Computed values

A 2D form of Hf2 S4 Se2 Zr1 (uniaxial ε = +0.8% along the shortest lattice translation) was studied in DFT (r2SCAN), where its ionization potential equals 6.40 eV.

Ge1 Ni2 (Pnma) (ε$_{biax}$ = -1.5% in the (001) plane) was studied in DFT (LDA), where its density of states within about 0.4 eV of the Fermi level equals 0.494 states/eV per atom.

NbCu5 (R-3c) was studied in MACE-MPA-0 (machine-learned potential), where its shear modulus (Hill average) equals 39.06 GPa, its Young's modulus (Hill average) equals 107.8 GPa, its elastic constant C11 equals 232.7 GPa, its elastic constant C12 equals 142.3 GPa, its elastic constant C13 equals 98.02 GPa and its elastic constant C33 equals 219.0 GPa.

Within GW (G0W0 from PBE), ordered Ge$_{0.125}$Si$_{0.875}$ (Pmm2) is found to have a calculated band gap of 1.01 eV.

Mg4Se3Te (P3m1) (+0.8% uniaxial strain along [1-100]) was studied in GLLB-SC, where its calculated smallest direct gap equals 3.501 eV.

La1 Nb1 O8 Ta1 Y1 (P2) (ε$_{biax}$ = +1.5% in the (001) plane) was studied in GW (G0W0 from PBE), where its calculated band gap equals 5.19 eV.

Within MACE-MPA-0 (machine-learned potential), Ag2 S1 (Cmcm) (remark: doubtful: it relaxed to a cell whose proportions differ from the given one's by over 8%) is found to have a volume of 23.0 Å³ per atom. As measured, Ag2 S1 (P21/c) has a volume of 18.90 Å³/atom (diffraction).

RuNi3Si8 (Cmmm) was studied in GFN1-xTB (tight binding) (remark: without LO-TO splitting), where its top optical phonon equals 306 cm⁻¹.

GeO2 (I-4m2) was studied in HSE06@PBE, where its calculated smallest direct gap equals 5.397 eV. As measured, GeO2 (rutile, P42/mnm) has an optical gap of 5.35 eV (direct-allowed transition).

Within GW (G0W0 from PBE), LiCaP (P-62m) (+2% biaxial strain in the (0001) plane) is found to have a calculated smallest direct gap of 2.556 eV.

Within DFT-PBEsol, Al1 Ga2 Lu1 O6 (R3) is found to have a density of 7.124 g/cm³, a mean distance to the nearest neighbour of 1.936 Å, a lattice constant a of 5.097 Å, a lattice constant c of 13.60 Å and a mean distance from the Lu site to its 6 nearest neighbours of 2.229 Å.

As4 Cd2 Sb1 Ta1 (Pmm2) was studied in MACE-MPA-0 (machine-learned potential), where its shear modulus (Hill average) equals 7.32 GPa, its Young's modulus (Hill average) equals 20.96 GPa, its Poisson's ratio (Hill average) equals 0.431, its longitudinal speed of sound in a polycrystal equals 3.179 km/s, its transverse speed of sound in a polycrystal equals 1.107 km/s and its elastic Debye temperature equals 122.3 K.

Al1 In1 P1 Sb1 (P$\bar{4}$m2) (at the lattice parameters of InAlAsSb) was studied in DFT-PBEsol (remark: without LO-TO splitting), where its top optical phonon equals 350 cm⁻¹.

Within DFT (r2SCAN), C1 Ge4 Pb1 Si4 (R3m) is found to have a density of states within about 0.2 eV of the Fermi level of 0.218 states/eV per atom.

ordered InTe$_{0.5}$S$_{0.5}$ (Fmmm) (-1.6% strain applied along the [001] axis) was studied in DFT-PBEsol, where its calculated band gap equals 0.00 eV.

ordered Ga$_{0.5}$Al$_{0.5}$P (R3m) (ε$_{biax}$ = -2.4% in the (0001) plane) was studied in GFN1-xTB (tight binding), where its volume equals 21.2 Å³ per atom.